First-principles data

## tin(IV) oxide in P6_3/mmc
CHGNet 0.3.0+D3(BJ) (machine-learned potential) results
V/N: 29.5 A^3/atom
expt.: SnO2 (P42/mnm): volume = 11.92 Å³/atom (diffraction)

## tantalum(IV) selenide in P6_3/mmc
PBE+D3(BJ) results
V/N: 20.9 A^3/atom
expt.: volume = 21.58 Å³/atom (diffraction)